DFT results

formula  space group  case  theory  remark  result  lab value
W4Se7Te  P3m1, #156  (0001) plane strained biaxially by -1.5%  SevenNet-0+D3(BJ) (machine-learned potential)  -  V/N 20.4 Å^3/atom  -
In2O (indium(I) oxide)  Pn-3m, #224  -  GGA-PBE  -  DOS near EF (about ±0.2 eV) 0.496 states/eV per atom  -
VAsCl  Amm2  -4.5% biaxial strain in the (100) plane, other dimensions held  PBE+D3(BJ)  doubtful: the cell may not be fully relaxed  mean NN distance 2.454 Å; shortest As nearest-neighbour distance 2.558 Å; largest As–ligand distance in the first coordination shell 2.560 Å  -
Ga2SeS  -  atomically thin sheet  HSE06@PBE  -  valence band maximum below the vacuum level 6.47 eV  -
MnZn  Pm-3m, #221  -  PET-OMat-S (machine-learned potential)  -  Hill shear modulus 30.20 GPa; Hill-averaged Young's modulus 81.07 GPa; second-order elastic constant C11 86.95 GPa; second-order elastic constant C12 85.10 GPa; second-order elastic constant C44 96.23 GPa; Poisson's ratio (Voigt–Reuss–Hill average) 0.342  -
ScNaRbCsF6  F-43m, #216  -  PBE0  -  calculated E_gap 10.26 eV  -
RbBe2BO3F2  R32  -  HSE06@PBE  -  calculated smallest direct gap 7.670 eV  optical gap = 8.18 eV (UV absorption edge)
MnSmC4  Pbam, #55  -  GGA-PBE  -  cell length a 6.848 Å; b-axis length 9.927 Å; c lattice constant 3.348 Å  -
GaB3N2P2  Cm  +1% biaxial strain in the (001) plane  PBE+D3(BJ)  -  V/N 11.1 Å^3/atom  -
Ag3Pd3Sb2  I-4m2  -  MACE-MPA-0 (machine-learned potential)  -  Hill shear modulus 20.80 GPa; Hill-averaged Young's modulus 58.30 GPa; second-order elastic constant C11 116.6 GPa; second-order elastic constant C12 96.56 GPa; second-order elastic constant C13 84.43 GPa; second-order elastic constant C33 125.2 GPa  -
Pb5Ge3O8  Cm, #8  at 1 GPa  rev-vdW-DF2  -  V/N 16.8 Å^3/atom  -
Co10Mo2Sm  Immm, #71  -  GGA-PBE  -  V/N 12.9 Å^3/atom  -
SnSi3  P3  -  mBJ  -  calculated smallest direct gap 0.980 eV  -
Zn5CaO6  Cm, #8  -  GGA-PBE  -  me* 0.20 m0  -
MgO  Fm-3m  -1.2% biaxial strain in the (111) plane  GGA-PBE  -  V/N 9.4 Å^3/atom  unstrained MgO (Fm-3m): volume = 9.31 Å³/atom (296 K, diffraction)
KAs4O6I  P6/mmm, #191  (0001) plane strained biaxially by +1%  GGA-PBE  -  hole effective mass (harmonic mean over directions) 1.129 m0; strain energy Es 1.855 meV/atom; avg. in-plane stress (+ = tension) 1.601 GPa  -
Cu3NiPt2  P-3m1, #164  -  r2SCAN meta-GGA  -  magnetic moment 0.22 μ_B/atom  -
BaSrRu2O6  Imm2  -1.5% uniaxial strain along [010]  GGA-PBEsol  -  V/N 12.2 Å^3/atom  -
VWS2Te2  P3m1, #156  (0001) plane strained biaxially by +1.5%  r2SCAN+rVV10  -  total DOS at the Fermi energy 0.221 states/eV per atom; DOS spin polarization near EF -1.12 %; largest atomic spin magnetic moment 0.931 μ_B  -
TaO2 (tantalum(IV) oxide)  -  atomically thin sheet  r2SCAN meta-GGA  -  E_vac − EF 6.99 eV  -
Sr2NCl  R-3m  +2% biaxial strain in the (0001) plane, other dimensions held  PBE+D3(BJ)  -  calculated E_gap 1.92 eV  -
ScBN2  P-6m2, #187  -  vdW-DF-cx  -  enthalpy of formation -0.03 eV/atom  -
In4PdEu  Cmcm, #63  -  PBE+U  -  cell length a 4.651 Å; b-axis length 17.34 Å; c lattice constant 7.460 Å  a = 4.548 Å (X-ray diffraction, on the paper's own axes)
RuAs2 (ruthenium diarsenide)  Pnnm, #58  constrained to the RuP2 lattice  AM05  doubtful: the gap is so narrow that the bands may be inverted  hole effective mass (harmonic mean over directions) 0.251 m0  -